Compound & Space group & Case & measured & Functional & Remark & Volume per atom [Å^3/atom] \\
\hline
NbSnS$_2$Se$_2$ & P3m1, No. 156 & - & - & r²SCAN+D3(BJ) & - & 22.6 \\
γ-GaSe & R3m & - & GaSe (P63/mmc): volume 24.13 Å³/atom (diffraction) & vdW-DF-C09 & - & 24.4 \\
CdMnSeTe & I$\bar{4}$m2, No. 119 & - & - & MACE-MPA-0 (machine-learned potential) & not the ground state & 31.3 \\
In2NAs & P3m1 & -0.5% biaxial strain in the (10-10) plane & - & PET-OMAD-S (machine-learned potential) & - & 21.3 \\
In$_3$B$_3$N$_4$P$_2$ & P3m1, No. 156 & - & - & rev-vdW-DF2 & - & 13.5 \\
gallium aluminum nitride GaAlN$_2$ & P3m1, No. 156 & - & - & PBE & - & 11.2 \\
lead calcium zirconium oxide PbCaZr$_2$O$_6$ & P4/mmm, No. 123 & - & - & PBEsol & - & 14.0 \\
KAgH$_2$O$_2$ & Pma2, No. 28 & - & - & PBEsol & - & 11.9 \\
intermetallic Fe$_3$Co$_8$Pd & P2/m, No. 10 & (010) plane strained biaxially by -2% & - & EAM (force field) & - & 11.5 \\
GeOSe & P2$_1$3, No. 198 & - & - & r2SCAN & - & 14.8 \\
intermetallic AgLi$_3$ & P6$_3$/mmc, No. 194 & - & - & MACE-MPA-0 (machine-learned potential) & - & 17.3 \\
SbAlO$_3$ & P4mm, No. 99 & P = 1 GPa & - & LDA & - & 11.0 \\
Al$_2$B$_2$N$_3$As & Pmm2, No. 25 & - & - & PET-OMat-S (machine-learned potential) & - & 10.1 \\
Ni$_2$SSe & P3m1, No. 156 & - & - & PW91 & - & 17.5 \\
MgZnO2 & I41/amd & -0.5% uniaxial strain along [100] & - & rigid-ion Morse (force field) & - & 9.3 \\
layered LiTiO$_2$ & - & under uniaxial strain of +0.8% in the [1$\bar{1}$00] direction & - & PBEsol & - & 8.9 \\
intermetallic HfRh$_3$ & Pm$\bar{3}$m, No. 221 & (001) plane strained biaxially by -1.2% & unstrained HfRh3 (Pm-3m): volume 14.96 Å³/atom (diffraction) & SevenNet-l3i5 (machine-learned potential) & - & 15.3 \\
fluorite-type LaH$_2$ & - & - & volume 15.17 Å³/atom (diffraction) & PBEsol+SOC & - & 14.6 \\
tungsten hafnium selenide WHfSe$_4$ & P3m1, No. 156 & - & - & LDA & - & 21.3 \\
CuPt-type InGaAs$_2$ & - & (0001) plane strained biaxially by -0.5% & - & PBE & - & 26.5 \\
ruthenium cobalt nickel silicide RuCo$_2$NiSi$_8$ & Cmmm, No. 65 & P = 10 GPa & - & PBEsol & - & 12.5 \\
intermetallic NiIn$_2$ & Fm$\bar{3}$m, No. 225 & - & - & LDA & - & 18.4 \\
In3Ga3NSb5 & Cm & - & - & PBE & - & 29.1 \\
zirconium titanium oxide ZrTiO$_4$ & Cm, No. 8 & - & - & rigid-ion Morse (force field) & - & 13.7 \\